Simulation summary

| Crystal | Symmetry | Case | Functional | Remark | Result | expt. |
|---|---|---|---|---|---|---|
| monoclinic Pb4S2SeTe | #6 | - | PBE | - | harmonic mean of the directional hole effective masses 0.209 m₀ | - |
| MgZnO2 | P3m1 | +2% uniaxial strain along [0001] | PBEsol | - | theoretical E_g (direct) 1.456 eV | MgZnO2 (alloy, P63mc): band gap 4.5 eV (film) |
| orthorhombic NbScSi2 | #31 | biaxially strained by +2.4% in the (010) plane, cell otherwise fixed | PET-MAD-S 1.6 (machine-learned potential) | without LO-TO splitting | highest optical phonon frequency at Γ 386 cm^-1 | - |
| MoVC2 | P-3m1 | - | PBEsol | - | density of states N(E) averaged over approximately E_F ± 0.2 eV 0.720 states/eV per atom; mean magnitude of the group velocity on the Fermi surface 3.102 10⁵ m/s; polarization-averaged intraband plasma energy 5.002 eV; Drude ħω_p (ab-plane component) 4.977 eV; Drude ħω_p (c-axis component) 5.053 eV; (ρλ)_avg over directions 7.353 10⁻¹⁶ Ω m² | - |
| orthorhombic CLaRe2Si | #63 | - | PBEsol | - | theoretical VBM–CBM gap 0.0 eV | - |
| tetragonal ordered Ge0.5Si2.5N4 | #82 | +3% (110) biaxial strain | PBE | - | theoretical VBM–CBM gap 2.9 eV | - |
| rhombohedral CGe3 | #160 | - | PBE | - | volume per atom 18 Å³ per atom | - |
| orthorhombic O6Pb2SbV | #25 | - | HSE06 | - | theoretical VBM–CBM gap 0.0 eV | - |
| AlScInN3 | P3m1 | - | HSE06 | - | theoretical E_g (direct) 3.530 eV | - |
| ZrRu3C | Pm-3m | at 2 GPa | PBE | without LO-TO splitting | highest optical phonon frequency at Γ 538 cm^-1 | - |
| PdPtSbCd | P3m1 | - | revTPSS | doubtful: it includes the strain energy of another functional's geometry | formation energy per atom -0.3 eV/atom | - |
| NaAuO2 | C2/m | - | PBE | - | m_e* 0.69 m₀ | - |